Calculated properties

Calculations on Pd2SeS3 (Pc) with GGA-PBE yield a theoretical band gap of 0.00 eV.
Calculations on a neutral N_i center in TiCuAl4 (I-4m2) (24 atoms per supercell, pure elements as reference) with GGA-PBE yield a formation energy of -0.15 eV.
Calculations on a N_O center (4-fold site) in m-zirconia (12.5% N doping) with HSE06@PBE yield a theoretical widest gap near the Fermi level of 2.748 eV, a theoretical gap between filled and empty levels of 1.550 eV, a net spin moment of the cell of 1 μB and a largest spin moment on one atom of 0.240 μB. Experiment gives undoped ZrO2 (P21/c) a band gap of 5.5 eV.
Calculations on In substituting for W in 2H-WSe2 (P63/mmc) (1 in 8) with PBE+D3(BJ) yield a lattice constant a of 3.341 Å, a lattice constant c of 12.70 Å, a mean distance from the doped site to its 6 nearest neighbours of 2.671 Å and a change in volume per atom of 3.217 %.
With GGA-PBE, we obtain for SnGeSTe(11-20) (R3m) (8.2 Å slab) a theoretical band gap of 0.73 eV.
With GGA-PBEsol, we obtain for HfTiO4 (I41md) a hole mass (harmonic mean over directions) of 2.173 m_e.
Calculations on FeB-type hafnium monosilicide(100) (Pnma) (13.6 Å slab) with DFT-LDA yield a work function of 3.14 eV.
Calculations on the (010) surface of TiNbGe2 (Cmmm) (7.0 Å film) with r²SCAN yield a work function of 3.94 eV.
With PBE+D3(BJ), we obtain for a sheet of SrFI (P4/nmm) (2 layers) (remark: without LO-TO splitting) a highest zone-center phonon of 349 cm-1.
Calculations on Ga2Al3P2As3 (Cm) with PBE+D3 (remark: doubtful: it includes the strain energy of another functional's geometry) yield a formation energy of -0.46 eV/atom.
With HSE06@PBE, we obtain for Ga2AlSb3(100) (I-4m2) (6.6 Å slab) a theoretical smallest direct gap of 0.999 eV.
Calculations on HfGeO4 (hafnium germanate) (Cmmm) with GGA-PBEsol yield a volume of 10.9 Å³/atom. In experiments on HfGeO4 (I41/a), the volume is 10.34 Å³/atom (diffraction).